CaCu$_3$Ge$_4$O$_{12}$ [Im$\bar{3}$] | r2SCAN+U | maximum local magnetic moment: 0.71 μ_B | spontaneous magnetization: 0.19 T | energy by which FM order is favored over the best competing order: 1 meV per magnetic atom [lab value: ordered moment = 1.1 μB (polycrystal, for Cu, 5 K, SQUID saturation magnetization per Cu)]
RuBe2 [Fd-3m] | DFT (r2SCAN) | cell volume per atom: 9.5 Å^3/atom
gadolinium pyrogermanate [P1] | hybrid DFT (HSE06) | calculated E$_g$^dir: 5.21 eV
Ti$_4$SiC$_2$ [P6$_3$/mmc] | DFT (r2SCAN) | cell volume per atom: 13.0 Å^3/atom
SiBrCl$_2$ [P2$_1$/c] | rev-vdW-DF2 | calculated density: 2.40 g/cm^3 | signed distance to the hull of all other phases (positive above): 23 meV per atom
CaCrO(PO$_4$) [C2/c] | r2SCAN+U | cell volume per atom: 11.2 Å^3/atom
Au$_3$PSe$_4$ [P$\bar{3}$m1] | DFT (r2SCAN) | first-step gravimetric O$_2$ capacity: 2.8 %
Y$_2$Ni$_{12}$Ge$_7$ [P$\bar{6}$] | PBEsol+DMFT at 600 K with a fixed double counting, paramagnetic | paramagnetic DMFT band gap: 0.0 eV | DMFT mass enhancement: 1.27 | Sommerfeld coefficient γ per formula unit from DMFT: 27.3 mJ/(mol K²) | largest equal-time local moment along one axis in DMFT: 1.00 μ_B | DMFT long-time local moment along one axis in the paramagnetic state, maximum over sites: 0.06 μ_B
stetindite (cerium(IV) silicate), gap: HSE06, wavelength: 589, thickness: 500 | r2SCAN with independent particles and HSE06's gap, at long wavelengths | static refractive index in the independent-particle approximation: 2.07 | zero-frequency birefringence at the independent-particle level: 0.051
Ti$_6$Ni$_7$Al$_{16}$ [Fm$\bar{3}$m] | DFT (r2SCAN) | bulk modulus: 144 GPa
CdPtSeO6 [P-31c] | r2SCAN+rVV10 | bulk modulus: 149 GPa
CsCl-type thorium monotelluride | r2SCAN+rVV10 | E$_f$: -1.28 eV/atom
RbCuO$_2$ [Cmcm] | a learned potential, Reuss's bound at 300 K, on a structure that the potential relaxed and DFT didn't | MLIP-predicted bulk modulus (Reuss average) at 300 K: 27.5 GPa
Ba4Nb2O9 [P63/m] | DFT (r2SCAN) | bulk modulus: 81 GPa
C$_7$H$_7$N$_2$SBr [C2/c] | r2SCAN+D4 | bulk modulus: 10 GPa
Mn$_2$Fe$_3$Ga$_3$ [Cm] | DFT (r2SCAN) | E$_f$: -0.11 eV/atom